TPSSh gives C₂BiO₃ in C2/m ((100) in-plane biaxial strain of -2.4%, no out-of-plane cell relaxation) a computed VBM–CBM gap of 3.1 eV. r²SCAN gives Al₄InP₄Sb in R3m (+1.5% strain applied along the [112̄0] axis) an atomic volume of 23 Å³ per atom. r²SCAN gives SnTiSr₄O₈ in C2/m an average distance from Sn to its 6 nearest neighbors of 2.041 angstrom and an average distance from Ti to its 6 nearest neighbors of 1.958 angstrom. r²SCAN gives In₂Rh₄NbTa₃ in Amm2 (under biaxial strain of -0.8% in the (010) plane) (remark: without LO-TO splitting) a highest optical phonon frequency at Γ of 247 1/cm. r²SCAN gives Ga₃Pd₂ in P3̄m1 a ΔH_f of -0.5 eV per atom. HSE predicts that CdAs₂ (cadmium diarsenide) in I4₁22 (-1.5% strain applied along the [110] axis) has an atomic volume of 25 Å³ per atom. SevenNet-l3i5 (machine-learned potential) gives Ti2Se in P63/mmc (-2.4% biaxial strain in the (0001) plane) a lowest zone-center optical phonon frequency (negative if imaginary) of 83.50 1/cm. GGA-PBEsol gives Ag₂LaSrP₂ in P3̄m1 a C33 of 91.52 GPa, a C44 of 38.11 GPa, a direction-averaged Drude plasma frequency of 2.474 eV, an ω_p (basal plane) of 2.831 eV, an intraband plasma energy for polarisation parallel to the c axis of 1.528 eV and a ρ_0λ averaged over transport directions of 30.56 10⁻¹⁶ Ω m². MACE-MPA-0 (machine-learned potential) predicts that CV2 in P-3m1 (+1.8% shear strain between [0001] and [1-100]) has a lowest zone-center optical phonon frequency (negative if imaginary) of 188.3 1/cm. r²SCAN predicts that B3 beryllium telluride (-1% strain applied along the [001] axis) has an atomic volume of 23 Å³ per atom. GGA-PBEsol gives ZnMgS₂ in I4̄2d (at 1 gigapascals) a computed VBM–CBM gap of 2.7 eV. HSE03 predicts that fluorite-type strontium chloride (under biaxial strain of -2.4% in the (111) plane) has a computed VBM–CBM gap of 6.4 eV. As measured, unstrained SrCl2 (Fm-3m) has a band gap of 7.5 eV (Cl K and L2). GW (G0W0@r²SCAN) predicts that HfBaSb₂O₈ in C2/m has a computed E_g^dir of 5.093 eV. GGA-PBEsol gives CaRh2GaSi in I4mm (at 15 GPa) a lowest zone-center optical phonon frequency (negative if imaginary) of 167.3 1/cm. GGA-PBEsol gives WCs₃O₃F₃ in R3 a compression modulus of 31 GPa. r²SCAN predicts that hexagonal Pd₂Ge in P6̄2m (under biaxial strain of +3% in the (0001) plane) has a unit cell dimension a of 6.883 angstrom, a unit cell dimension c of 3.308 angstrom, a ρ of 10.48 g/cm³, a mean distance to the closest neighbouring atom of 2.564 angstrom, a distance from germanium to the closest atom in its first coordination shell of 2.516 angstrom and a maximum first-shell bond length around germanium of 2.701 angstrom. Experimentally, unstrained Pd2Ge (Fe2P type, P-62m) has a = 6.712, c = 3.408 Å and a density of 10.69 g/cm³ (X-ray density).